According to r2SCAN+rVV10, BaGaBi2 [C2/c] has a ΔE_f of -0.6 eV atom⁻¹. According to DFT-HSE06, Sn2Ge2O7 [P-1, #2] has a minimum direct CB1–CB2 splitting near the CBM (HSE06, up to 5 eV) of 0.27 eV. At the r2SCAN+U level, NaFe3O5 [Cmcm] shows a shear modulus of elasticity of 71 GPa and a modulus of elasticity in tension of 182 GPa. At the r2SCANh level, spiroffite (Mn2Te3O8) shows a calculated bandgap energy of 3.4 eV. At the DFT-r2SCAN level, Sc5As2Se2 [Cmce, #64] shows a crystal density of 5.00 g/cc, a decomposition energy (negative if stable) of 132 meV/atom, an energy of cohesion of 4.88 eV atom⁻¹ and a density of states at the Fermi energy of 0.59 per eV per atom. According to DFT-r2SCAN, a neutral S-site vacancy in lithium niobium sulfide (Li3NbS4) [P-43m, #215] (sulfur-rich environment) has a formation enthalpy of 4.1 eV. According to DFT-r2SCAN, M′-neodymium orthotantalate has a volume of 13 Å³ per atom. As measured, NdTaO4 (C2/c) has a volume of 13.06 Å³/atom (diffraction). At the an optimally tuned hybrid level, HoRhO3 [Pnma] (remark: 4f levels left out) shows a calculated bandgap energy of 2.1 eV. According to DFT-r2SCAN, half-Heusler TiPtSn has an energy separation to the next conduction band at the CBM of 0.06 eV, a smallest separation ΔE_min to the next band for near-edge hole states of 0.00 eV, a smallest principal effective mass of holes of 1.23 m_0, a maximum eigenvalue of the hole effective-mass tensor of 1.23 m_0, an abs(E_v↑ − E_v↓) of 0.00 eV and a splitting between the top two valence bands at the VBM of 0.00 eV. At the DFT-r2SCAN level, the (001) face of InSb2S4I [C2/m, #12] shows a surface energy of 0.1 J m-2. At the DFT-r2SCAN level, the (101) face of titanium tantalum nitride (Ti3TaN2) [Cmcm, #63] shows a surface energy of 2.5 J m-2. According to DFT-r2SCAN, the (0001) surface of SrPdTeO6 [P312] has a surface energy of 1.0 J m-2. At the DFT-r2SCAN level, calcium vanadium platinum phosphide (Ca2VPt7P3) [I-4m2, #119] shows a crystal density of 12.12 g/cc, a decomposition energy (negative if stable) of -14 meV/atom, an energy of cohesion of 5.46 eV atom⁻¹ and a density of states at the Fermi energy of 0.39 per eV per atom. According to r2SCAN+rVV10, SrCu intermetallic [P63/mmc, #194] has a ΔE_f of -0.1 eV atom⁻¹. At the r2SCAN+rVV10 level, bismuth metasilicate [Cmc21, #36] shows a ΔE_f of -2.0 eV atom⁻¹. At the DFT-PBEsol level, Y5Ni2 [C2/c] shows a volume of 24 Å³ per atom.